Calculated properties

PbCo2V2O8 in I41cd was studied in r2SCAN+U, where its Vzz(V) equals 1.60 ×10²¹ V/m², its η of the EFG at V equals 0.29, its magnitude of e²qQ/h at the V site equals 2.01 MHz and its position of the highest-frequency peak in the vanadium NQR spectrum equals 0.427 MHz.
Ti4Rh7Ge6 in Im-3m was studied in DFT-r2SCAN, where its formation energy per atom equals -0.73 eV/atom.
Within DFT-r2SCAN, ScPt₂ in Pnma is found to have a 400–700 nm absorption cross section per volume of a sphere in water in the small-particle limit of 13 μm²/μm³ and a 700–1350 nm absorption cross section per volume of a sphere in water in the small-particle limit of 4.3 μm²/μm³.
LaBO₃ in P1̄ was studied in DFT-r2SCAN, where its ΔE_hull equals 19 meV/atom, its cohesive energy per atom equals 7.05 eV/atom and its theoretical density equals 5.02 g cm⁻³. Experimentally, LaBO3 (high-temperature monoclinic, P21/m) has a density of 5.12 g/cm³ (X-ray density).
Within DFT-r2SCAN, Zr₂PdGa₃ in P6₃/mmc is found to have a reflectivity (450 nm) of 47 %, a reflectivity (550 nm) of 50 %, a reflectivity (633 nm) of 49 % and a reflectivity (650 nm) of 49 %.
Within DFT-r2SCAN, KSc(SeO₃)₂ in P6₃mc is found to have a r2SCAN band gap without spin-orbit coupling of 4.62 eV. When KSc(SeO3)2 (Pnma) is measured, the optical gap is 5.4 eV (298 K, UV-vis diffuse reflectance).
C₆H₁₅BaO₁₃P₃ in P1̄ was studied in r2SCAN+rVV10, where its average Bader volume of Ba equals 24.5 Å3, its average Bader volume of H equals 2.6 Å3, its average Bader volume of C equals 10.9 Å3, its average Bader volume of P equals 3.5 Å3 and its average Bader volume of O equals 18.2 Å3.
β-HgO₂ was studied in DFT-HSE06, where its theoretical smallest valence-to-conduction band separation at the same k-point equals 2.15 eV, its bandgap calculated with spin–orbit coupling (SOC) equals 1.72 eV and its theoretical direct band gap with SOC equals 2.07 eV.
CrNi2Cu in P4/mmm was studied in DFT-r2SCAN, where its Néel temperature equals 1390 K, its mean-field critical temperature equals 2130 K, its Curie–Weiss θ equals -2430 K, its magnon bandwidth equals 473 meV and its maximum spin wave speed c_max equals 150 km s⁻¹.
Zr₄Ta₃ in P6/mmm was studied in DFT-r2SCAN, where its Zr 4d partial density of states at the Fermi level per eV per Zr atom equals 1.22 and its Ta 5d partial density of states at the Fermi level per eV per Ta atom equals 0.93.
RbAgZrCl6 in P-31c was studied in DFT-HSE06, where its theoretical smallest valence-to-conduction band separation at the same k-point equals 3.84 eV and its bandgap calculated with spin–orbit coupling (SOC) equals 3.79 eV.
La₂AuGa₄Al₃ in P4̄m2 was studied in DFT-r2SCAN, where its intraband plasma frequency equals 3.18 eV, its RMS Fermi velocity equals 5.84 ×10⁵ m/s, its figure of merit ρ0λ equals 31.5 ×10⁻¹⁶ Ω m², its lowest Drude plasma frequency equals 1.87 eV, its largest principal plasma frequency equals 3.67 eV and its resistivity–mean free path product along the best axis equals 24.9 ×10⁻¹⁶ Ω m².
LiMnP₄O₁₂ in P1 was studied in r2SCAN+U, where its theoretical smallest valence-to-conduction band separation at the same k-point equals 1.78 eV.
Within r2SCAN+rVV10, Ba₆Sn₂NF in Fm3̄m is found to have a Vzz(F) of 0.00 ×10²¹ V/m².
TiVMoCo in P4mm was studied in DFT-r2SCAN, where its average net Bader charge per Ti atom equals 1.21 e, its average net Bader charge per V atom equals 0.76 e, its average net Bader charge per Mo atom equals -0.87 e and its average net Bader charge per Co atom equals -1.10 e.
scheelite-type KOsO₄ was studied in r2SCAN shifted to the HSE06 gap, where its static index of refraction (electronic only) equals 1.94, its ε_inf equals 3.75, its 589 nm refractive index equals 1.95, its optical anisotropy Δn in the long-wavelength limit equals 0.056, its refractive-index anisotropy at 589 nm equals 0.143 and its direct-transition absorption onset at α = 1 × 10⁴ cm⁻¹ equals 1.95 eV.